{"formula": "Sc2Al2SiO8", "sg": "C2/m, no. 12", "xc": "r²SCAN", "directionally averaged hole effective mass (harmonic mean) [m_e]": 1.900}
{"formula": "In2Ga4As3P3", "sg": "Cm, no. 8", "xc": "r²SCAN", "directionally averaged hole effective mass (harmonic mean) [m_e]": 0.155, "ΔH_mix relative to InGa2P3 (Cm) and InGa2As3 (Cm) [meV atom⁻¹]": 5.821}
{"formula": "Mg3Cd2Be2ZnS8", "sg": "P2, no. 3", "xc": "TPSS", "remark": "doubtful", "directionally averaged hole effective mass (harmonic mean) [m_e]": 0.661}
{"formula": "yttrium scandium aluminum nitride YScAl4N6", "sg": "Cm, no. 8", "xc": "TPSS", "directionally averaged hole effective mass (harmonic mean) [m_e]": 1.467}
{"formula": "tantalum niobium vanadium oxide Ta2NbVO10", "sg": "Pm, no. 6", "xc": "GGA-PBEsol", "directionally averaged hole effective mass (harmonic mean) [m_e]": 1.823}
{"formula": "rhombohedral GeSe", "xc": "LDA", "remark": "doubtful", "directionally averaged hole effective mass (harmonic mean) [m_e]": 0.227}
{"formula": "Bi3SbS6", "sg": "Cm, no. 8", "xc": "r²SCAN+D3(BJ)", "remark": "doubtful", "directionally averaged hole effective mass (harmonic mean) [m_e]": 3.576}
{"formula": "orthorhombic GeS", "sg": "Pnma, no. 62", "xc": "LDA", "directionally averaged hole effective mass (harmonic mean) [m_e]": 0.416, "experimental value": "hole mass = 2.44 m_e (orthorhombic layered, along c, 77 K, ARPES)"}